DFT results

Task: estimate the GGA-PBEsol result for Zr at the Hf position in HfNb3WC5 in R3m, no. 160 (on 1 of 4 sublattice sites) (remark: doubtful: the cells may differ in a second way, such as a distortion that only some of them made, so their differences needn't come from the stated change).
Answer: DOS within ~0.4 eV of EF 0.332 states/eV per atom

Q: What does r2SCAN meta-GGA give for a bct Sn(001) slab in I4/mmm, no. 139 (film thickness 21.9 Å)?
A: The computed E_gap is 0.0 eV.
Experiment gives bulk Sn (α) a band gap of 0.0 eV (0 K, direct).

Q: What does HSE06 hybrid DFT give for Zr2Pt2SnSi in R3m, no. 160?
A: The modulus of rigidity (Hill average) is 73.95 GPa, the Hill-averaged Young's modulus is 192.0 GPa, the C11 is 262.2 GPa, the C12 is 110.3 GPa, the C13 is 101.7 GPa and the C33 is 273.8 GPa.

Q: What does GW (G₀W₀@r2SCAN) give for a neutral Te monovacancy (next to 3 Pb and 3 Sr) in SrPb2Te3 in P-3m1, no. 164 (supercell size: 24 atoms)?
A: The computed largest spacing between adjacent energy levels near the Fermi level is 1.122 eV and the computed ε(lowest unoccupied) − ε(highest occupied) is 1.122 eV.

Q: What does r2SCAN meta-GGA give for a ThNiAl(10-10) slab in P-62m, no. 189 (film thickness 18.0 Å)?
A: The E_surf is 1.6 J m-2.

Task: estimate the HSE12 result for a ZrTiO4(100) slab in P-421m, no. 113 (film thickness 7.1 Å).
Answer: computed E_gap 4.8 eV
Measurements on bulk ZrTiO4 (alloy, Pbcn) find a band gap of 3.65 eV (diffuse reflectance at room temperature).

Task: estimate the r2SCAN meta-GGA result for a neutral Ga monovacancy (site 5 of 5) in Y2PdGa7 in P-4m2, no. 115 (supercell size: 30 atoms).
Answer: DOS within ~0.4 eV of EF 0.309 states/eV per atom

Q: What does GGA-PBEsol give for Re at the Mn position (next to 12 Ni) in Mn2FeCo2Ni7 in P4mm, no. 99 (on 1 of 8 sublattice sites)?
A: The substitution energy E_sub is 0.2 eV.

Q: What does AM05 give for a freestanding sheet of NiO2?
A: The electron affinity χ is 6.7 eV.

Task: estimate the DFT-LDA result for Fe substituting for Mn in MnCo2 in Fd-3m (1 in 8).
Answer: DOS within ~0.4 eV of EF 1.470 states/eV per atom, spin polarisation near the Fermi level -17.62 %, total spin moment per cell 48.17 μB and maximum atom-resolved spin moment 3.223 μB

Q: What does r2SCAN meta-GGA give for SrYAgSSe2 in Cmcm?
A: The average volume per atom is 25 Å³ per atom.

Task: estimate the GGA-PBEsol result for Rb5CuSb2 in R-3m, no. 166.
Answer: hole effective mass (harmonic mean over directions) 1.083 m0, modulus of rigidity (Hill average) 5.15 GPa, Hill-averaged Young's modulus 13.88 GPa, C11 28.42 GPa, C12 12.40 GPa and C13 4.05 GPa

Q: What does GGA-PBEsol give for an Au5Ag6Sn(001) slab in Immm, no. 71 (film thickness 12.3 Å)?
A: The work function φ is 4.6 eV.

Q: What does r2SCAN meta-GGA give for the (10-10) surface of Cs2LiCrBr6 in P-3m1 (19.3 Å film)?
A: The magnetic moment is 0.3 μ_B/atom.

Task: estimate the r2SCAN meta-GGA result for a Mg2Pd4AuBi(11-20) slab in R-3m, no. 166 (film thickness 4.5 Å).
Answer: DOS within ~0.2 eV of EF 0.520 states/eV per atom

Q: What does r2SCAN meta-GGA give for Fe at the Co position in Ru2CoCu2Al5 in P4mm, no. 99 (on 1 of 4 sublattice sites) (remark: doubtful)?
A: The DOS within ~0.4 eV of EF is 0.392 states/eV per atom, the spin polarisation near the Fermi level is 3.87 %, the total spin moment per cell is 0.217 μB and the maximum atom-resolved spin moment is 1.162 μB.